InGaAlSb3 [P1], neutral In vacancy (site 2 of 2), 24-atom cell
functional: r²SCAN
calculated largest spacing between adjacent energy levels near the Fermi level: 0.494 eV
calculated occupied-unoccupied gap: 0.000 eV

Fe₂CoPdNi₄ [Pmmm, orthorhombic]
functional: PBEsol
average DOS within approximately ±0.4 eV of the Fermi level: 0.815 states/eV per atom
electron spin polarization in an energy window around E_F: -55.90 %
largest single-site spin moment (m_max): 2.846 Bohr magnetons

lanthanum pyrosilicate (La₂Si₂O₇) [P2₁/m, monoclinic], Bi_Si center (site 2 of 2), x_Bi = 25%
functional: HSE06@PBE
calculated largest spacing between adjacent energy levels near the Fermi level: 2.858 eV
calculated occupied-unoccupied gap: 1.286 eV
net spin magnetization integrated over the cell: 1 Bohr magnetons
largest single-site spin moment (m_max): 0.182 Bohr magnetons

copper indium ditelluride (CuInTe₂) [I-42d, tetragonal], (110) slab, 8.7 Å thick film
functional: optB86b-vdW
conduction band minimum below the vacuum level: 4.1 eV

Be3CdS2Te2 [R3m]
functional: PBE
formation energy per atom: -0.5 eV per atom

InGaAl₂N₄ [Pm, monoclinic], neutral V_N center (site 3 of 4), simulation box of 32 atoms
functional: PBEsol
calculated largest spacing between adjacent energy levels near the Fermi level: 2.238 eV
calculated occupied-unoccupied gap: 0.000 eV

HfGeTe₄ [Cmc2₁, orthorhombic], (110) slab, 3.8 Å thick film
functional: PET-MAD-S 1.6 (machine-learned potential)
E_surf: 0.4 J m-2

cobalt metal (Co) [Fm-3m, cubic]
functional: SevenNet-l3i5 (machine-learned potential)
volume per atom: 11 Å^3/atom
experiment: volume = 11.13 Å³/atom (diffraction)

elemental silver (Ag), (111) slab, 7.2 Å thick film
functional: PET-MAD-S 1.6 (machine-learned potential)
E_surf: 0.9 J m-2
experiment: Ag (Fm-3m): mean surface energy = 1.14 J/m² (crystal-vapour)

HfMoN2 [P-6m2], neutral N vacancy (next to 3 Hf and 2 Mo), 32-atom cell, from the pure elements
functional: SCAN
remark: doubtful: it includes the strain energy of another functional's geometry
defect formation enthalpy ΔH_f: 2.1 eV

VF2 [P42/mnm]
functional: PBEsol
largest single-site spin moment (m_max): 2.213 Bohr magnetons

ordered In₀.₅Ga₀.₅P [P3m1, trigonal], neutral V_In center (site 1 of 2), 32-atom supercell, referenced to the pure elements
functional: LDA
defect formation enthalpy ΔH_f: 3.7 eV

Sn₂GeSe₆ [R-3, rhombohedral], ultrathin sheet, number of layers: 3
functional: HSE06
calculated VBM–CBM gap: 1.0 eV

Heusler TiCo2Sn [Fm-3m], (110) surface, 6.4 Å film
functional: LDA
average DOS within approximately ±0.2 eV of the Fermi level: 0.718 states/eV per atom
largest single-site spin moment (m_max): 0.000 Bohr magnetons

trigonal dititanium carbide [R-3m, rhombohedral]
functional: PBEsol
volume per atom: 13 Å^3/atom

RbNaHI [P4mm], Te substituting for I, 12.5% Te
functional: HSE06
calculated largest spacing between adjacent energy levels near the Fermi level: 3.162 eV
calculated occupied-unoccupied gap: 0.966 eV
net spin magnetization integrated over the cell: 1 Bohr magnetons
largest single-site spin moment (m_max): 0.436 Bohr magnetons

ScGe₂SbSe₅ [P3m1, trigonal]
functional: GLLB-SC
calculated smallest direct gap: 1.079 eV

In₃AlGa₂P₃As₃ [Cm, monoclinic]
functional: PBEsol+D3
calculated VBM–CBM gap: 0.2 eV

InGa₂SbAs₂ [P3m1, trigonal], Cd_Ga center (next to 1 As and 3 Sb), x_Cd = 12.5%
functional: PBEsol
average DOS within approximately ±0.4 eV of the Fermi level: 0.121 states/eV per atom

MgZnGa₄O₈ [F-43m, cubic]
functional: PBE
B_0: 165 GPa

CoCuAl₂ [Cmmm, orthorhombic], (010) slab, 9.8 Å thick film
functional: LDA
calculated VBM–CBM gap: 0.0 eV

Ga₂AlPAs₂ [Imm2, orthorhombic], (010) slab, 8.0 Å thick film
functional: PBE
ionization energy: 5.2 eV

sodium bismuth disulfide (NaBiS₂) [R-3m, rhombohedral], (11-20) slab, 4.0 Å thick film
functional: HSE06
conduction band minimum below the vacuum level: 2.3 eV

CoPtSi₂ [Pmc2₁, orthorhombic], (010) slab, 17.7 Å thick film
functional: PBEsol
average DOS within approximately ±0.2 eV of the Fermi level: 0.293 states/eV per atom